Calculations on Ti3GaO (Cmcm) with r2SCAN meta-GGA yield a bulk elastic modulus of 166 GPa. Calculations on Nb2Sn (P42/mnm) with r2SCAN meta-GGA yield a bulk elastic modulus of 160 GPa. Calculations on chalcopyrite ZnSiP₂ (I-42d, tetragonal) with HSE06 with spin-orbit coupling where it matters, at 300 K yield a HSE06 density-of-states hole mass mdh of 0.50 m_e. Calculations on Hf3SiC (Cmcm) with r2SCAN meta-GGA yield a heat of formation of -0.87 eV per atom. With r2SCAN+rVV10, we obtain for the (011) surface of AgTe5 (Cmcm) a workfunction of 4.93 eV. With r2SCAN+rVV10, we obtain for cubic Bi₁₃O₂₀ (I23, cubic) a volume per atom of 16.3 A^3/atom. When it is measured, the volume is 16.32 Å³/atom (diffraction). With r2SCAN meta-GGA, we obtain for monoclinic Ca₃Ga₂P₄ (C2/c, monoclinic) a heat of formation of -1.05 eV per atom. With HSE06+TS (on r2SCAN+rVV10's structures), we obtain for monoclinic CuSbTe (C2/m, monoclinic) (scheme: MBD-FI, parts: layers) an interlayer binding energy at the HSE06+TS level of 23.8 meV Å⁻².